TaNb$_3$V$_4$O$_{20}$ (space group Pm) by PBE+U => formation energy from the elements -2.76 eV atom⁻¹
CsCl-type iron monosilicide by vdW-DF => formation energy from the elements -0.20 eV atom⁻¹; vs experimental value: FeSi (P213): formation enthalpy -76.9 kJ/mol (298 K)
Ta$_4$InAlC$_2$ (space group P$\bar{6}$m2) by PBE => formation energy from the elements -0.49 eV atom⁻¹
Mn$_2$CoPdNi$_{12}$ (space group I4/mmm) by PBE => electronic density of states near the Fermi level (within about 0.4 eV) 1.219 states/eV per atom, spin polarization near the Fermi level -39.04 %, maximum site-projected spin moment 3.260 Bohr magnetons
B6N5As (space group R32) by LDA => average electron effective mass 0.67 m₀
scandium oxide (Sc$_2$O$_3$) (space group R3m) by PBEsol => relative energy E$_{rel}$ (reference: Pna21 structure) 50.08 meV/atom
CdPSe$_3$, 2D sheet, biaxially strained in plane by +2% by LDA => ionisation energy 5.85 eV
LaLuAl$_2$O$_6$ (space group I$\bar{4}$2m), under uniaxial strain of +2% in the [110] direction, other dimensions fixed by PBE (remark: doubtful) => orientationally averaged effective hole mass (harmonic average) 1.181 m₀
CaIrO3 (space group Cmcm), at 16 GPa by PBE => theoretical bandgap 0.00 eV; vs experimental value: CaIrO3 (post-perovskite, Cmcm) at ambient pressure: band gap 0.34 eV (resistivity)
rock-salt AgBr (space group Fm-3m) by PET-MAD-S 1.6 (machine-learned potential) => V/N 24.3 A^3/atom; vs experimental value: volume 24.07 Å³/atom (diffraction)
cubic NaWO$_3$ by LAK (remark: doubtful) => electronic density of states near the Fermi level (within about 0.2 eV) 0.199 states/eV per atom
SnSiO4 (space group Cmmm), +0.8% biaxial strain in the (100) plane by GW (G0W0 from PBE) => theoretical bandgap 3.50 eV
Sc$_2$InAlN$_4$ (space group P2/m) by PET-MAD-S 1.6 (machine-learned potential) => formation energy from the elements -1.38 eV atom⁻¹
rocksalt barium sulfide, under biaxial strain of +0.5% in the (001) plane by GW (G0W0 from LDA) => theoretical bandgap 3.58 eV; vs experimental value: unstrained BaS (rock salt, Fm-3m): band gap 3.8 eV (indirect)
MoH (space group P42/mmc) by PET-MAD-S 1.6 (machine-learned potential) => formation energy from the elements 0.20 eV atom⁻¹
TaMnCoAl (space group F$\bar{4}$3m) by PBEsol (remark: doubtful: the gap is so narrow that the bands may be crossed or inverted) => theoretical bandgap 0.14 eV